Calculated properties

Within DFT-LDA, Ca8Bi5S (I-4) is found to have a density of electronic states g(E) within roughly 0.4 eV on either side of the Fermi level of 0.424 states/eV per atom.
Within GGA-PBEsol, Si substituting for C (next to 6 V) in Ta2Nb2V3C7 (R-3m) (4.76% Si) is found to have a density of electronic states g(E) within roughly 0.4 eV on either side of the Fermi level of 0.480 states/eV per atom.
Within GGA-PBEsol, Ni on the Au site (Ni_Au) in Y3Au2Al3 (P31m) (1 in 6) is found to have a density of electronic states g(E) within roughly 0.4 eV on either side of the Fermi level of 0.631 states/eV per atom.
A (001) slab of Cs3H2F (Immm) (6.5 Å film) was studied in HISS+SOC, where its IP equals 3.72 eV.
Bi4S3OTe2 (C222) was studied in GGA-PBEsol, where its E_f equals -0.29 eV per atom.
Na on the Zn site (Na_Zn) in ilmenite-type ZnSnO3 (1 in 8) was studied in r2SCAN+D3(BJ)-ATM, where its theoretical maximum bandgap in the neighbourhood of the Fermi energy equals 2.350 eV and its theoretical HOMO-LUMO gap equals 0.000 eV. In experiments on undoped ZnSnO3 (R-3), the optical gap is 3.7 eV (at an unstated temperature, by optical absorption).
Within GGA-PBEsol, Sb on the Se site (Sb_Se) in Cu3AsSe4 (P-43m) (1 in 16) is found to have a density of electronic states g(E) within roughly 0.4 eV on either side of the Fermi level of 0.467 states/eV per atom.
Within GGA-PBEsol, the (101) surface of BaScAs (P4/nmm) (15.9 Å film) is found to have a density of electronic states g(E) within roughly 0.2 eV on either side of the Fermi level of 1.180 states/eV per atom.
Within PET-MAD-S 1.6 (machine-learned potential), B1 LuSe is found to have a volume of 22.2 A^3/atom. Measurements on it find a volume of 21.67 Å³/atom (diffraction).
Ti6PdSb (Pm-3) was studied in GGA-PBEsol, where its bulk modulus B0 equals 138 GPa.
Within DD-PBE0, a neutral Tl-on-Br antisite defect (Tl_Br) in TlCdAsBr6 (P312) (27-atom cell) (remark: doubtful) is found to have a theoretical maximum bandgap in the neighbourhood of the Fermi energy of 2.378 eV.
Au on the Ni site (Au_Ni) (11-fold site) in VNi (Pnma) (1 in 16) was studied in r2SCAN meta-GGA, where its energy of substitution equals 0.89 eV.